- intermetallic WNi₂ in P6/mmm, No. 191: GGA-PBEsol frequency of the lowest Γ-point optical mode (negative values denote imaginary frequencies) 106.8 cm⁻¹
- In₃PAs₂ in I4̄m2, No. 119: r²SCAN frequency of the lowest Γ-point optical mode (negative values denote imaginary frequencies) 52.94 cm⁻¹, direction-averaged lattice contribution to the thermal conductivity at room temperature 31.45 W/mK, 300 K lattice thermal conductivity (LTC) transverse to the c axis 33.15 W/mK, c-axis lattice thermal conductivity at room temperature 28.05 W/mK, average lattice thermal conductivity of the isotopically pure crystal at room temperature 31.52 W/mK
- Ti₃Se₂S₄ in C2/m, No. 12: HSE03 (remark: doubtful: it includes the strain energy of another functional's geometry) enthalpy of mixing ΔH_mix from the P3̄m1 end members TiSe₂ and TiS₂ 0.788 meV/atom
- SrGaAlTe₄ (strontium gallium aluminum telluride) in P4/nbm, No. 125: r2SCAN+D3(BJ) effective mass of electrons 0.21 m_e
- K₃TaSeTe₃ in R3m, No. 160: GGA-PBEsol (remark: without LO-TO splitting) highest Γ-point phonon frequency 278 cm⁻¹
- ordered AuAl₀.₅Ga₀.₅S₂ in I4̄, No. 82: GGA-PBEsol volume 20.6 Å^3/atom
- NaInPbO₄ (sodium indium lead oxide) in I4̄, No. 82: r²SCAN total (electronic + ionic) dielectric constant 7.7
- YZn₂Ge (yttrium zinc germanide) in P4/mmm, No. 123, biaxially strained by +0.8% in the (001) plane: PET-OMAD-S (machine-learned potential) volume 18.3 Å^3/atom
- Tl₂NaRhF₆ (thallium sodium rhodium fluoride) in Fm3̄m, No. 225: GGA-PBEsol density 7.113 g/cm³, average nearest-neighbour interatomic distance 2.210 Å, lattice parameter a 8.461 Å, mean distance between the thallium site and the 12 closest atoms 2.995 Å; vs lab value: density = 7 g/cm³ (elpasolite, powder), a = 8.526 Å (diffraction)
- NaGaVO₄ (sodium gallium vanadium oxide) in I4̄, No. 82: GGA-PBEsol frequency of the lowest Γ-point optical mode (negative values denote imaginary frequencies) 126.1 cm⁻¹
- ZrHf₂O₆ (zirconium hafnium oxide) in Cm, No. 8: OFR2 volume 12.8 Å^3/atom
- ordered Cd₀.₈Hg₀.₂S₀.₈Se₀.₂ in R3m, No. 160: r2SCAN0+SOC theoretical energy gap 2.16 eV
- intermetallic Hg₂Zn in P3̄m1, No. 164: HSE theoretical energy gap 0.00 eV
- AlSeCl in P1̄, No. 2: MACE-MPA-0+D3(BJ) (machine-learned potential) volume 26.4 Å^3/atom
- Y₂GeSe in R3̄m, No. 166: r²SCAN D(E) averaged from about 0.4 eV below to about 0.4 eV above EF 0.200 states/eV per atom
- L10 NiFe, +2.4% shear deformation between [001] and [100]: HISS (remark: doubtful: it relaxed to a cell whose proportions differ from the given one's by over 8%) net magnetic moment μ 2.05 Bohr magnetons per atom; vs lab value: unstrained Fe0.5Ni0.5 (alloy, Fm-3m): saturation moment per atom = 1.65 μB (magnetisation)